At the r²SCAN level, Be2Mg2STe3 (P-4m2) shows a static εr of 12.4.
According to GGA-PBEsol, MgZnHgO3 (P2/m, No. 10) (remark: doubtful) has a static εr of 15.3.
At the GGA-PBEsol level, scheelite CaWO4 shows a static εr of 11.6. Experimentally, CaWO4 (I41/a) has a static permittivity of 10 (ceramic, microwave frequency, sintered 1150 C).
According to r²SCAN, Li2MgBr3Cl (Amm2) has a static εr of 9.5.
According to r²SCAN, Na2Li2ZrO4 (C2/m, No. 12) has a static εr of 10.9.
At the r²SCAN level, vacancy-ordered double perovskite Cs2ZrBr6 (Fm-3m, No. 225) shows a static εr of 6.6.
At the GGA-PBEsol level, LuInN2 (I41/amd) (remark: doubtful) shows a static εr of 40.5.
According to r²SCAN, Ba2CaWO6 (C2/m, No. 12) (under uniaxial strain of +1% in the [001] direction) has a static εr of 26.1.
At the GGA-PBEsol level, Cs4SeS5 (Cm) (remark: doubtful) shows a static εr of 8.2.
According to r²SCAN, MgZn4SSe4 (R3m) (at 3 GPa) has a static εr of 8.4.
At the GGA-PBEsol level, B1 AgBr shows a static εr of 13.4. Measurements on it find a static permittivity of 13.1 (at 2 MHz).
According to r²SCAN, Na2PbSnCl6 (R3, No. 146) (under uniaxial strain of -3% in the [0001] direction) has a static εr of 17.6.
At the PBEsol+D3(BJ)-ATM level, Cs2SnCl4I2 (I4/mmm) (remark: doubtful) shows a static εr of 7.6.
At the GGA-PBEsol level, ordered MgS0.2Se0.8 (Immm, No. 71) shows a static εr of 17.6.
According to r²SCAN+D4, ordered Mg0.25Zn0.25Cd0.5Te (Pm, No. 6) has a static εr of 9.5.
At the GGA-PBEsol level, CaIrO3-type MgGeO3 ((100)-plane biaxial strain: -0.5%) shows a static εr of 19.1. In experiments on unstrained MgGeO3 (Pbca), the static permittivity is 6.8 (polycrystal, microwave dielectric measurement).